PbZrO₃ (space group P4mm) | DFT (PBE) | ΔHf: -2.48 eV atom⁻¹
TiSnSe4 (space group P-3m1), +1.5% biaxial strain in the (0001) plane, other dimensions held | PBE+D3(BJ) | nearest-neighbor distance averaged over all atoms: 2.650 Å | shortest Sn nearest-neighbour distance: 2.701 Å | longest Sn–neighbour distance in the first coordination sphere: 2.701 Å
CsSrI₃ (space group Pm-3m) | B3PW91 | theoretical Eg^dir: 5.187 eV
GaP | GFN1-xTB (tight binding) | average volume per atom: 22.5 A^3/atom; vs observed: volume = 20.24 Å³/atom (diffraction)